Calculated properties

r2SCAN meta-GGA run on EuIn2As2 (space group P6_3/mmc, no. 194), +2% uniaxial strain along [1-100] (remark: doubtful) finished: density of states within about 0.2 eV of the Fermi energy = 0.084 states/eV per atom, spin polarisation near the Fermi level = 90.29 %
MACE-MPA-0 (machine-learned potential) run on hcp Sc (space group P63/mmc), +0.75% biaxial strain in the (10-10) plane finished: E_strain = 0.793 meV/atom, half-trace of the in-plane stress tensor (compression negative) = 0.688 GPa
PBE0 run on ScAu2FeO4 (space group C2/m, no. 12), +1% biaxial strain in the (001) plane, other dimensions held finished: calculated band gap = 2.1 eV
PET-OMAD-S (machine-learned potential) run on MoSSe, sheet, +1% biaxial strain in its plane (remark: without LO-TO splitting) finished: ω_max(Γ) = 417 cm-1
DFT (PBEsol) run on MgScS2I (space group I-4m2, no. 119) finished: elastic modulus C13 = 47.71 GPa, elastic modulus C33 = 88.93 GPa, elastic modulus C44 = 14.41 GPa, Poisson's ratio νH in the Hill approximation = 0.378, vL (polycrystal) = 4.662 km s⁻¹, S-wave velocity of the polycrystalline material = 2.066 km s⁻¹
HSE06@PBE run on Pb2HfZrO6 (space group P4/mmm, no. 123) finished: calculated minimum direct energy gap = 3.512 eV
r2SCAN meta-GGA run on ScTaO4 (space group Pc, no. 7) finished: volume per atom = 11 A^3/atom
DFT (PBE) run on LaY3Ni2Si6 (space group P6/mmm, no. 191) finished: heat of formation = -0.9 eV per atom
MACE-MPA-0 (machine-learned potential) run on CuCo2O4 (space group R3m), +2% uniaxial strain along [0001] finished: E_strain = 2.118 meV/atom, applied uniaxial stress (σ > 0 for tension) = 3.432 GPa
DFT (PBE) run on Mo2FeB2 (space group Pmc2_1, no. 26) finished: heat of formation = -0.5 eV per atom
DFT (PBEsol) run on NaCoO2 (space group Pmmn) finished: volume per atom = 10 A^3/atom
HSE06@PBE run on Zn2SSe (space group P3m1, no. 156), +3% uniaxial strain along [11-20] finished: calculated minimum direct energy gap = 2.348 eV
DFT (PBEsol) run on Ba2ScNbO6 (space group Pmm2, no. 25), +2.4% biaxial strain in the (010) plane, other dimensions held finished: calculated minimum direct energy gap = 1.647 eV
DFT-LDA run on ZrSnP2Cl2, freestanding sheet (remark: doubtful) finished: ionization potential (IP) = 5.9 eV
r2SCAN meta-GGA run on cinnabar-type HgSe finished: GH = 10.68 GPa, E_Hill = 26.26 GPa, elastic modulus C11 = 27.61 GPa, elastic modulus C12 = 5.71 GPa, elastic modulus C13 = 10.94 GPa [measured: HgSe (F-43m): shear modulus 14.8 GPa (isotropic average of measured elastic constants)]
DFT (PBEsol) run on BaSrSnZrO6 (space group F-43m, no. 216) finished: mass per unit volume = 6.261 g/cc, average distance from each atom to its closest neighbor = 2.231 Å, lattice parameter along the a axis = 8.258 Å, avg. NN distance at the Sn site (6 neighbors) = 2.057 Å
PBE+D3 run on Li4BaSe2I2 (space group P4/mmm) finished: Debye temperature from elastic constants = 179.7 K
DFT (PBE) run on Mg2GeSiN4 (space group Pc, no. 7) finished: hole effective mass mh* harmonically averaged over directions = 1.633 m_e
DFT (PBEsol) run on Tl2MnGeTe4 (space group I-42m, no. 121) finished: largest single-site spin moment (m_max) = 3.945 μ_B
DFT (PBE) run on LuNbTe2 (space group P-3m1, no. 164) finished: heat of formation = -0.6 eV per atom
BLYP run on Ca3Ga (space group Fm-3m, no. 225), at 2 GPa finished: volume per atom = 29 A^3/atom
PBE+D3(BJ) run on TiReSe4 (space group P-6m2, no. 187) finished: density of states within about 0.2 eV of the Fermi energy = 0.643 states/eV per atom, spin polarisation near the Fermi level = 25.25 %, largest single-site spin moment (m_max) = 0.410 μ_B
DFT (PBEsol) run on VTiCN (space group P4/mmm), -2% uniaxial strain along [001] finished: volume per atom = 9 A^3/atom
revTPSS run on InS (space group Fm-3m, no. 225), at 1 GPa finished: volume per atom = 22 A^3/atom [measured: InS (Pnnm) at ambient pressure: volume 23.29 Å³/atom (diffraction)]
PET-OMAD-S (machine-learned potential) run on BaSrHfTiO6 (space group Pmmm, no. 47) finished: volume per atom = 13 A^3/atom
HSE06@PBE run on InGa3S4 (space group P3m1, no. 156) finished: calculated minimum direct energy gap = 2.072 eV
SevenNet-l3i5 (machine-learned potential) run on TiIn3O6 (space group R3, no. 146), +3.6% uniaxial strain along [11-20] finished: volume per atom = 13 A^3/atom
r²SCAN+D3(BJ)-ATM run on Ge3Si3N8 (space group Cc, no. 9), +2% biaxial strain in the (100) plane, other dimensions held finished: conduction-band effective mass = 0.34 m_e
HSE06 hybrid DFT run on VS2, freestanding sheet, on the lattice of WS2 finished: net magnetization = 0.3 Bohr magnetons per atom
DFT (PBE) run on fcc Nb finished: electronic DOS g(EF) = 1.462 states/eV per atom, average Fermi velocity = 5.237 10⁵ m/s
DFT (PBE) run on Ru3Co (space group P-6m2, no. 187), +2% biaxial strain in the (0001) plane finished: calculated band gap = 0.0 eV
DFT (PBE) run on CdZnBr4, freestanding sheet finished: lattice parameter along the a axis = 3.920 Å, b-axis lattice constant = 6.831 Å, average distance from each atom to its closest neighbor = 2.687 Å, vertical distance between the top and bottom atoms = 3.091 Å